compound	symmetry	case	experiment	functional	remark	result
Al2 Te4 Zn1	P-42m	-	-	SCAN0	-	average volume per atom 30.2 Å³/atom
YFeC2	Amm2	-	-	HSE03	doubtful	average volume per atom 12.5 Å³/atom
C6H5FN2	P-1	at 4 GPa	-	HSE06+D3	doubtful	orientationally averaged effective hole mass (harmonic average) 3.769 m₀
As2TeO6	Cmce	-	-	r²SCAN	-	average volume per atom 13.8 Å³/atom
Pb4 Se1 Sn4 Te7	R3m	pressurized to 1.5 GPa	-	r²SCAN	-	average volume per atom 31.9 Å³/atom
fcc Ar	Fm-3m	pressurized to 6 GPa	Ar (solid, Fm-3m) at ambient pressure: electron mass 0.45 m_e (from Wannier series of CH3I impurity, impurity exciton spectra)	r2SCAN+rVV10	-	conduction-band effective mass 0.46 m₀
ZrPdAuTl	F-43m	-	-	GGA-PBEsol	-	near-Fermi-level density of states (DOS, window half-width ≈ 0.2 eV) 0.416 states/eV per atom; average Fermi velocity 6.152 10⁵ m/s
Fe4 Ta1 V1	F-43m	-	-	SevenNet-0 (machine-learned potential)	-	GH 58.23 GPa; modulus of elasticity (Hill average) 155.4 GPa; elastic constant C11 230.2 GPa; elastic constant C12 119.1 GPa; elastic constant C44 60.09 GPa; Voigt-Reuss-Hill Poisson ratio ν_VRH 0.334
O6 Pb2 Sn1 Ti1	P4/mmm	-	-	GGA-PBEsol	-	enthalpy of formation -1.92 eV atom⁻¹
O3 Sr1 Zr1	R-3	-	O3 Sr1 Zr1 (Pnma): Poisson's ratio 0.25	rigid-ion Morse (force field)	-	elastic constant C44 46.90 GPa; Voigt-Reuss-Hill Poisson ratio ν_VRH 0.315; polycrystalline P-wave velocity 6.059 km s⁻¹; vt (polycrystal) 3.148 km s⁻¹; Debye temperature from elastic constants 421.2 K
C4 O6	P21/c	-	-	rVV10	doubtful	orientationally averaged effective hole mass (harmonic average) 5.105 m₀
Ga2 Nb3	P4/mbm	-	-	GGA-PBEsol	-	near-Fermi-level density of states (DOS, window half-width ≈ 0.2 eV) 0.398 states/eV per atom
Ag1 Pb1 Zr1	I4/mmm	-	-	GGA-PBEsol	-	near-Fermi-level density of states (DOS, window half-width ≈ 0.2 eV) 0.347 states/eV per atom
S	C2/c	shear strain of +1.5% between the [010] and [001] directions	-	r2SCAN+D3(BJ)	-	orientationally averaged effective hole mass (harmonic average) 0.464 m₀; E(ε) − E(0) 0.206 meV/atom; shear stress 0.176 GPa
Ni3 Si1	Fm-3m	keeping the Fe3Si lattice	-	r²SCAN	-	average nearest-neighbour interatomic distance 2.436 Å; average distance from the Ni site to its 8 nearest neighbors 2.436 Å
Hg1 S3 Se2 Zn4	I-4m2	-	-	GGA-PBEsol	-	mass density 5.508 g cm⁻³; average nearest-neighbour interatomic distance 2.388 Å; unit cell dimension a 3.921 Å; length of lattice vector c 28.09 Å; average distance from the Hg site to its 4 nearest neighbors 2.626 Å
Mg1 O2 Ta1	C2/m	-	-	HSE06	-	calculated electronic band gap 0.00 eV
Ti2CoCu	P4/mmm	-	-	GGA-PBEsol	-	net magnetic moment μ 0.11 μ_B/atom
Nb8Ru	I4/mmm	-1% uniaxial strain along [100]	-	GGA-PBEsol	-	near-Fermi-level density of states (DOS, window half-width ≈ 0.2 eV) 0.912 states/eV per atom; E(ε) − E(0) 1.137 meV/atom; uniaxial stress σ (positive in tension) -2.224 GPa
Cu3 Sb1 Sn2	P4/mmm	-	-	vdW-DF2	doubtful	near-Fermi-level density of states (DOS, window half-width ≈ 0.2 eV) 0.391 states/eV per atom
Cd1 K2 Si1	Cmcm	-	-	SevenNet-0 (machine-learned potential)	-	enthalpy of formation -0.01 eV atom⁻¹
Fe3 Ge1 Te2	P63/mmc	-	saturation moment per atom 0.7391 μB (2 K, vibrating-sample magnetometry)	OFR2	-	net magnetic moment μ 1.12 μ_B/atom
Au1 Cu4 Rh1	Pmmm	-	-	PET-OMAD-S (machine-learned potential)	-	GH 46.58 GPa; modulus of elasticity (Hill average) 128.2 GPa; Voigt-Reuss-Hill Poisson ratio ν_VRH 0.376; polycrystalline P-wave velocity 4.407 km s⁻¹; vt (polycrystal) 1.965 km s⁻¹; Debye temperature from elastic constants 282.9 K
Cl1 O1 V1	-	sheet, in-plane εxx = εyy = +4.8%	-	r²SCAN	-	ionization energy 6.07 eV